BaSrTl4Se4 in P2/m
functional: revM06
theoretical minimum direct energy gap: 3.240 eV

HfZrTi2O8 in Cm
functional: DFT-r2SCAN
volume per atom: 12.9 Å3/atom

layered perovskite K2SrTa2O7
functional: DFT-PBEsol
volume per atom: 14.3 Å3/atom
experiment: volume 14.42 Å³/atom (diffraction)

Fe4Co3 in I4/mmm
functional: DFT-r2SCAN
remark: doubtful: it includes the strain energy of another functional's geometry
formation energy per atom: -0.19 eV/atom

MoW2Se3Te3 in P3m1
functional: r2SCAN+rVV10
mean density of states in a window of roughly ±0.2 eV centred on E_F: 0.338 states/eV per atom

RbLiCrO4 in P31c
functional: DFT-r2SCAN
formation energy per atom: -2.12 eV/atom

CrB-type MnB, +3% biaxial strain in the (001) plane
functional: DFT-r2SCAN
remark: doubtful
elastic strain energy: 20.28 meV atom⁻¹
average of the two in-plane principal stresses (tension taken as positive): 11.92 GPa

LuCuO3 in Pbcm
functional: MACE-MPA-0 (machine-learned potential)
lowest optical-branch frequency at the BZ center (negative for an imaginary mode): 58.97 cm-1

Ta2NbN3 in P-6
functional: PET-OMat-S (machine-learned potential)
remark: without LO-TO splitting
maximum zone-center phonon frequency (no LO-TO splitting): 651 cm-1

MgHgCdS3 in P3m1
functional: mBJ
m_h* (harmonic average over directions): 0.593 m_e

FePd4Mn4 in C2/m
functional: DFT-HSE06
remark: not the ground state
net magnetization: 2.38 μB/atom

FeRuIr4 in P2/m
functional: DFT-PBEsol
theoretical energy gap: 0.00 eV

Ba2Bi2O7 in C2/m, -3.6% biaxial strain in the (010) plane
functional: evGW0@r2SCAN
theoretical minimum direct energy gap: 3.469 eV

AlH3 in R-3c, at 5 GPa
functional: DFT-PBEsol
remark: without LO-TO splitting
maximum zone-center phonon frequency (no LO-TO splitting): 1971 cm-1

Ca3SiO in Imma, +1% uniaxial strain along [010], other dimensions held
functional: DFT-HSE06
theoretical energy gap: 0.59 eV
experiment: unstrained Ca3SiO (Imma): band gap 0.87 eV (powder, diffuse reflectance)

Y12AlSn3 in P4/mmm
functional: DFT-PBEsol
mean density of states in a window of roughly ±0.4 eV centred on E_F: 1.196 states/eV per atom